Q: What does vdW-DF3-opt1 give for NaS (I4/mmm)?
A: The cell volume per atom is 29 Å³/atom.
In experiments on NaS (R-3m), the volume is 26.23 Å³/atom (diffraction).

Q: What does MS1 give for CsPS₃ (Immm)?
A: The cell volume per atom is 34 Å³/atom.

Task: estimate the MACE-MPA-0 (machine-learned potential) result for AgCuPt₆Zn (Fmm2).
Answer: cell volume per atom 15 Å³/atom

Task: estimate the MACE-MPA-0 (machine-learned potential) result for BAl4PAs4 (Cm).
Answer: cell volume per atom 21 Å³/atom

Q: What does GGA-PBEsol give for Ba3Al2O6 (I4/mmm)?
A: The cell volume per atom is 15 Å³/atom.

Task: estimate the r²SCAN result for OSeZn₂ (I4̄2d).
Answer: cell volume per atom 16 Å³/atom

Q: What does r²SCAN give for O₈SnZr₃ (P4̄3m)?
A: The cell volume per atom is 11 Å³/atom.

Task: estimate the GGA-PBEsol result for BPt (I4/mmm).
Answer: cell volume per atom 14 Å³/atom
In the lab, BPt (P63/mmc) shows a volume of 9.91 Å³/atom (diffraction).

Task: estimate the PET-MAD-S 1.6+D3(BJ) (machine-learned potential) result for CdMg₃P₃Rb (Pmm2).
Answer: cell volume per atom 24 Å³/atom

Q: What does r²SCAN give for AsP₅Sr₃Tl₆ (Cm)?
A: The cell volume per atom is 28 Å³/atom.

Task: estimate the r²SCAN result for CsRbMgCrH6 (P3m1).
Answer: cell volume per atom 17 Å³/atom

Task: estimate the PET-MAD-S 1.6+D3(BJ) (machine-learned potential) result for PSe₄Y (P1̄).
Answer: cell volume per atom 27 Å³/atom

Q: What does GGA-PBEsol give for Al₂IrRh₃W₂ (I4mm)?
A: The cell volume per atom is 14 Å³/atom.

Task: estimate the GGA-PBEsol result for AgBiIn (Immm).
Answer: cell volume per atom 24 Å³/atom

Task: estimate the PET-OMat-S (machine-learned potential) result for Co₃Ir₃Nb₂ (Amm2).
Answer: cell volume per atom 14 Å³/atom

Q: What does GGA-PBEsol give for Zr2Ta3Fe (R-3m)?
A: The cell volume per atom is 18 Å³/atom.